{"compound": "(110) CoCu₂Al₂ surface", "space_group": "I4mm, No. 107", "system": "6.3-Å-thick slab", "method": "DFT-HSE06", "density of states within about 0.2 eV of the Fermi level [states/eV per atom]": 0.270, "largest spin moment on one atom [μB]": 1.879}
{"compound": "MgMnRhPt", "system": "(110)-oriented film, roughly 9 Å in thickness, outermost Mg sites occupied by Li", "method": "DFT-r2SCAN", "spin polarisation near the Fermi level [%]": -9.93, "largest spin moment on one atom [μB]": 4.273}
{"compound": "(110) MnCo₄ surface", "space_group": "I4/m, No. 87", "system": "11.6-Å-thick slab", "method": "BEEF-vdW", "work function [eV]": 4.66}
{"compound": "AuCu₂Zn", "space_group": "P4/mmm, No. 123", "system": "Ga_Zn, 1 in every 8 substituted", "method": "DFT-HSE06", "remark": "doubtful: it includes the strain energy of another functional's geometry", "substitution energy [eV]": 0.04}
{"compound": "RhPt₂ZnO₆", "space_group": "Cmmm, No. 65", "system": "Cu_Pt, 1 in every 6 substituted", "method": "DFT-PBEsol", "remark": "doubtful", "substitution energy [eV]": 0.43}
{"compound": "(101̄1) Co₂Pd₃ surface", "space_group": "R3̄m, No. 166", "system": "4.6-Å-thick slab", "method": "PBEsol+DMFT", "largest lasting moment of a d shell in the paramagnet [μB]": 1.608, "largest instantaneous moment of a d shell [μB]": 1.905, "mass enhancement of the quasiparticles": 3.783}
{"compound": "RbGaSbH", "space_group": "P3m1, No. 156", "system": "Si_Sb, 1 in every 9 substituted", "method": "DFT-r2SCAN", "lattice constant a [Å]": 4.339, "lattice constant c [Å]": 6.379, "mean distance from the doped site to its 3 nearest neighbours [Å]": 2.468, "change in volume per atom [%]": -1.313}
{"compound": "(100) Zn₃SSeTe surface", "space_group": "Imm2, No. 44", "system": "8.1-Å-thick slab", "method": "DFT-HSE06", "surface energy [J/m²]": 0.30}
{"compound": "(110) tetragonal iron disilicide surface", "system": "9.5-Å-thick slab", "method": "DFT-r2SCAN", "work function [eV]": 4.93, "experiment": "FeSi2 (Cmce): work function = 4.7 eV (film, ultraviolet photoelectron spectroscopy)"}
{"compound": "GeHfO3", "space_group": "R3m", "method": "sX-LDA", "calculated smallest direct gap [eV]": 4.377}
{"compound": "(010) FeCoPt₂ surface", "space_group": "Cm, No. 8", "system": "6.7-Å-thick slab", "method": "DFT-HSE06", "magnetic moment [μB per atom]": 1.61}
{"compound": "Zr₂PdAl₃", "space_group": "R3̄m, No. 166", "system": "Ta_Zr, 1 in every 8 substituted", "method": "DFT-r2SCAN", "density of states within about 0.4 eV of the Fermi level [states/eV per atom]": 0.779}
{"compound": "Al₆C₃N₂", "space_group": "R3̄m, No. 166", "system": "Nb_Al (next to 1 N), 1 in every 24 substituted", "method": "DFT (LDA)", "remark": "doubtful: it includes the strain energy of another functional's geometry", "substitution energy [eV]": 1.90}
{"compound": "Hf₃Ge₂", "space_group": "P4/mbm, No. 127", "system": "Ir_Ge, 1 in every 12 substituted", "method": "optPBE-vdW", "density of states within about 0.4 eV of the Fermi level [states/eV per atom]": 0.702}
{"compound": "Hf2ZrN2O3", "space_group": "Amm2", "method": "DFT-r2SCAN", "formation energy [eV per atom]": -3.04}
{"compound": "SrYAuSe3", "system": "(010) film, about 8 Å thick (on the ordered crystal's own axes), with Te for the outermost Se", "method": "rev-vdW-DF2", "calculated smallest direct gap [eV]": 1.130}
{"compound": "Ni3Cu2Ga", "space_group": "P-3m1", "method": "DFT-r2SCAN", "lattice constant a [Å]": 3.980, "lattice constant c [Å]": 4.883, "density [g/cm³]": 9.243, "mean distance to the nearest neighbour [Å]": 2.422, "shortest distance between two atoms [Å]": 2.421}
{"compound": "Pd₅O₈", "space_group": "F4̄3m, No. 216", "method": "DFT (LDA)", "remark": "doubtful: it includes the strain energy of another functional's geometry", "formation energy [eV per atom]": -0.63}
{"compound": "(001) AuInTe₂ surface", "space_group": "I4̄2m, No. 121", "system": "13.8-Å-thick slab", "method": "DFT-HSE06", "calculated band gap [eV]": 2.05}
{"compound": "CsKSb3", "space_group": "Fmmm", "system": "neutral Sb vacancy (8-fold site), 30-atom cell, from the pure elements", "method": "rVV10", "remark": "doubtful: it includes the strain energy of another functional's geometry", "formation energy [eV]": 0.97}
{"compound": "BaIr₄Ge₆", "space_group": "I4̄2m, No. 121", "method": "DFT-PBEsol", "remark": "doubtful: the cell is unstable against strain in DFT", "elastic constant C11 [GPa]": 265.6, "elastic constant C12 [GPa]": 73.66, "elastic constant C13 [GPa]": 93.87, "elastic constant C33 [GPa]": 306.3, "elastic constant C44 [GPa]": 86.17}
{"compound": "Bi₃InSe₆", "space_group": "P2₁/m, No. 11", "method": "DFT-PBEsol", "formation energy [eV per atom]": -0.32}
{"compound": "MgCdSTe", "space_group": "P4/mmm, No. 123", "method": "DFT-r2SCAN", "density of states within about 0.4 eV of the Fermi level [states/eV per atom]": 0.105}
{"compound": "MnCr2TeO8", "space_group": "Cmmm", "system": "(010) surface, 9.6 Å film", "method": "r2SCAN+rVV10", "remark": "not the ground state", "surface energy [J/m²]": 1.12}